Simulation summary

We ran r2SCAN on RbCO3 (C2/c) and found that its theoretical Eg (direct) is 5.19 eV.
When SnSeS (P63mc) is calculated with HSE06, the theoretical Eg (direct) is 1.79 eV, the theoretical band-gap energy (incl. SOC) is 1.32 eV and the theoretical minimum direct band gap with spin-orbit coupling is 1.76 eV. In the lab, SnSeS (alloy, P-3m1) shows a band gap of 1.59 eV (nanostructure, diffuse reflectance).
When Ag2GdO4 (C2/c) is calculated with r2SCAN, the theoretical Eg (direct) is 0.57 eV.
When Ag4I3Br (I-42m) is calculated with HSE06, the theoretical Eg (direct) is 2.44 eV, the theoretical band-gap energy (incl. SOC) is 2.21 eV and the theoretical minimum direct band gap with spin-orbit coupling is 2.21 eV.
We ran r²SCAN+U on MnTiO4 (P2/c) and found that its theoretical Eg (direct) is 2.01 eV.
When SnGe3O8 (Immm) is calculated with GW (G0W0 from r²SCAN), the theoretical Eg (direct) is 3.87 eV, the quasi-particle pole strength at the valence band top is 0.78, the quasiparticle residue at the bottom of the conduction band is 0.84, the theoretical band-gap energy (incl. SOC) is 3.88 eV and the theoretical minimum direct band gap with spin-orbit coupling is 3.88 eV.
When K2NaNpBr6 (P21/c) is calculated with r²SCAN+U, the theoretical Eg (direct) is 2.84 eV and the theoretical band-gap energy (incl. SOC) is 2.68 eV.
We ran HSE06 on Tl4Ru2OCl10 (I4/mmm) and found that its theoretical Eg (direct) is 1.47 eV.
We ran r2SCAN on AlPdRbF6 (Pnma) and found that its theoretical Eg (direct) is 1.87 eV.
We ran HSE06 on Rb2CdPuS4 (P2/m) and found that its theoretical Eg (direct) is 1.42 eV.
When YbVAs2O8 (C2/m) is calculated with HSE06, the theoretical Eg (direct) is 2.01 eV.
We ran HSE06 on UInK2Br6 (C2/m) and found that its theoretical Eg (direct) is 2.85 eV.
We ran r²SCAN+U on Rb2KCeBr6 (P21/c) and found that its theoretical Eg (direct) is 2.15 eV.
When MgMn2P2O8 (P-1) is calculated with HSE06, the theoretical Eg (direct) is 4.96 eV.
We ran HSE06 on Pa2SCl8 (C2/m) and found that its theoretical Eg (direct) is 2.66 eV, its theoretical band-gap energy (incl. SOC) is 2.45 eV and its theoretical minimum direct band gap with spin-orbit coupling is 2.47 eV.
We ran HSE06 on TiTlNaO3 (C2/c) and found that its theoretical Eg (direct) is 4.04 eV, its theoretical band-gap energy (incl. SOC) is 3.70 eV and its theoretical minimum direct band gap with spin-orbit coupling is 3.75 eV.
We ran HSE06 on C6H12K2MnN8O16 (P-1) and found that its theoretical Eg (direct) is 2.40 eV.
When NpBiBr6 (C2/m) is calculated with HSE06, the theoretical Eg (direct) is 2.68 eV.
When Rh3Fr2S4 (Fmmm) is calculated with r²SCAN+rVV10, the theoretical Eg (direct) is 1.02 eV and the theoretical band-gap energy (incl. SOC) is 0.25 eV.
When BiOF (Pnma) is calculated with HSE06, the theoretical Eg (direct) is 4.63 eV, the theoretical band-gap energy (incl. SOC) is 4.12 eV and the theoretical minimum direct band gap with spin-orbit coupling is 4.19 eV. Measurements on BiOF (P4/nmm) find a band gap of 3.64 eV and a band gap of 3.4 eV.
When KV4P7O24 (P-1) is calculated with HSE06, the theoretical Eg (direct) is 3.30 eV.
When C20H13NO2 (P21) is calculated with HSE06, the theoretical Eg (direct) is 2.88 eV and the theoretical band-gap energy (incl. SOC) is 2.76 eV.
When Rb2PbBr4 (Pbam) is calculated with HSE06, the theoretical Eg (direct) is 4.11 eV, the theoretical band-gap energy (incl. SOC) is 3.15 eV and the theoretical minimum direct band gap with spin-orbit coupling is 3.49 eV.
When C13H15NO5 (P-1) is calculated with r²SCAN+rVV10, the theoretical Eg (direct) is 3.33 eV.
We ran HSE06 on NpCrRb2Se4 (P2/m) and found that its theoretical Eg (direct) is 0.42 eV.
We ran HSE06 on C7H15B10CoS2 (P-1) and found that its theoretical Eg (direct) is 2.68 eV.
We ran GW (G0W0 from r²SCAN) on PbLi3KO4 (P-1) and found that its theoretical Eg (direct) is 3.82 eV, its quasi-particle pole strength at the valence band top is 0.73, its quasiparticle residue at the bottom of the conduction band is 0.79, its theoretical band-gap energy (incl. SOC) is 3.76 eV and its theoretical minimum direct band gap with spin-orbit coupling is 3.84 eV.
We ran HSE06 on CrK5Cl8 (Cmmm) and found that its theoretical Eg (direct) is 4.34 eV.
When Be2NaK3F8 (P-3m1) is calculated with HSE06, the theoretical Eg (direct) is 9.34 eV and the theoretical band-gap energy (incl. SOC) is 9.27 eV.
When Ga4PbCaO8 (Imm2) is calculated with r2SCAN, the theoretical Eg (direct) is 3.93 eV and the theoretical band-gap energy (incl. SOC) is 3.55 eV.
When Ag2NaRb3As2 (Pm) is calculated with HSE06, the theoretical Eg (direct) is 1.67 eV and the theoretical band-gap energy (incl. SOC) is 1.45 eV.
When SrBaOTe (Cmcm) is calculated with HSE06, the theoretical Eg (direct) is 2.95 eV, the theoretical band-gap energy (incl. SOC) is 2.84 eV and the theoretical minimum direct band gap with spin-orbit coupling is 2.84 eV.